First-principles data

## Ag4PdSr [No. 187], under biaxial strain of -1% in the (10-10) plane
r2SCAN results
volume: 20.6 Å³/atom

## HgCs2Br [No. 63]
LDA results
volume: 45.4 Å³/atom

## SnZn2GeAs4 [No. 82]
r2SCAN results
volume: 23.9 Å³/atom

## SbTaO4 [No. 30]
PBEsol results
volume: 13.3 Å³/atom
expt.: SbTaO4 (Pnna): volume = 13.37 Å³/atom (diffraction)

## Pb2SSe2Te [No. 156]
LDA results
remark: doubtful: this method may have relaxed the cell to another structure than the given one
volume: 26.3 Å³/atom

## SrBi2O6 [P-31m], +3% biaxial strain in the (10-10) plane
SCAN+rVV10 results
volume: 16.5 Å³/atom
expt.: unstrained SrBi2O6 (P-31m): volume = 15.77 Å³/atom (diffraction)

## MnSb2 [No. 140]
MS-B86bl results
volume: 20.9 Å³/atom

## RuNiSrGe2 [No. 119], under biaxial strain of -3% in the (001) plane
MACE-MPA-0 (machine-learned potential) results
volume: 18.7 Å³/atom

## Hg2Zn2SSe3 [No. 156]
HISS+SOC results
volume: 24.7 Å³/atom

## InCo2Hf [No. 225]
HSE06 results
remark: doubtful
volume: 16.3 Å³/atom

## MoMgN2 [No. 194]
optPBE-vdW results
volume: 9.9 Å³/atom
expt.: volume = 9.68 Å³/atom (298 K, diffraction)

## PdCsBr3 [No. 12], under biaxial strain of +4.5% in the (100) plane
optB88-vdW results
volume: 37.1 Å³/atom